{"formula": "AlCo2Rh", "sg": "P4/mmm, no. 123", "xc": "rev-vdW-DF2", "magnetic moment [μB/atom]": 0.82}
{"formula": "Al2C2Cr3Nb", "sg": "P3m1, no. 156", "xc": "HSE06", "density of states within about 0.2 eV of the Fermi level [states/eV per atom]": 0.304, "shear modulus (Hill average) [GPa]": 143.8, "Young's modulus (Hill average) [GPa]": 350.1, "elastic constant C11 [GPa]": 384.8, "elastic constant C12 [GPa]": 105.2, "elastic constant C13 [GPa]": 131.9}
{"formula": "CsCuSe3U", "sg": "Cmcm, no. 63", "case": "+1.5% biaxial strain in the (100) plane", "xc": "PBEsol", "calculated band gap [eV]": 0.00}
{"formula": "HfS2Se2Sn", "sg": "P-3m1, no. 164", "xc": "PET-OMat-S+D3(BJ) (machine-learned potential)", "lowest optical phonon at the zone centre (negative if imaginary) [cm⁻¹]": 11.35}
{"formula": "LaCu2Ga", "sg": "R-3m", "xc": "PBEsol", "formation energy [eV/atom]": -0.33}
{"formula": "Cu3GaS6", "sg": "Cmmm, no. 65", "xc": "r²SCAN", "remark": "doubtful: it relaxed to a cell whose proportions differ from the given one's by over 8%", "volume [Å³/atom]": 18.1}
{"formula": "Cd4O8SiSn", "sg": "P2/m, no. 10", "xc": "MACE-MPA-0 (machine-learned potential)", "lowest optical phonon at the zone centre (negative if imaginary) [cm⁻¹]": -191.8}
{"formula": "GaLu2Si2", "sg": "Immm, no. 71", "xc": "PET-OMat-S (machine-learned potential)", "formation energy [eV/atom]": -0.65}
{"formula": "CdZnO2", "sg": "P3m1", "case": "+0.5% uniaxial strain along [1-100]", "xc": "MACE-MPA-0 (machine-learned potential)", "volume [Å³/atom]": 14.6}
{"formula": "Nb5Cr2", "sg": "R-3m", "xc": "PBEsol", "density of states within about 0.2 eV of the Fermi level [states/eV per atom]": 1.062}
{"formula": "C10H12N2O8S2", "sg": "P-1", "xc": "rVV10", "volume [Å³/atom]": 10.3, "expt.": "volume 10.53 Å³/atom (diffraction)"}
{"formula": "Al8CoCu4Rh3", "sg": "Imm2, no. 44", "case": "+1.5% biaxial strain in the (001) plane", "xc": "PBEsol", "volume [Å³/atom]": 13.2}
{"formula": "GeHfIrMn", "sg": "F-43m, no. 216", "case": "on the lattice of TiMnIrGe", "xc": "LDA", "largest spin moment on one atom [μB]": 0.000, "Poisson's ratio (Hill average)": 0.346, "longitudinal speed of sound in a polycrystal [km/s]": 5.721, "transverse speed of sound in a polycrystal [km/s]": 2.778, "elastic Debye temperature [K]": 397.4}
{"formula": "Al3As7B2In2", "sg": "R3m, no. 160", "case": "-1% biaxial strain in the (0001) plane", "xc": "PET-OMat-S (machine-learned potential)", "energy relative to the unstrained cell [meV/atom]": 1.747, "mean in-plane stress, positive in tension [GPa]": -1.286}
{"formula": "zinc cyanamide (ZnCN2)", "sg": "P63/mmc, no. 194", "xc": "PBEsol", "lattice constant a [Å]": 3.225, "lattice constant c [Å]": 9.346, "density [g/cm³]": 4.157, "mean distance to the nearest neighbour [Å]": 1.466}
{"formula": "CaORu2S5", "sg": "Cm, no. 8", "case": "+2% uniaxial strain along [100]", "xc": "M11-L", "density of states within about 0.2 eV of the Fermi level [states/eV per atom]": 0.392}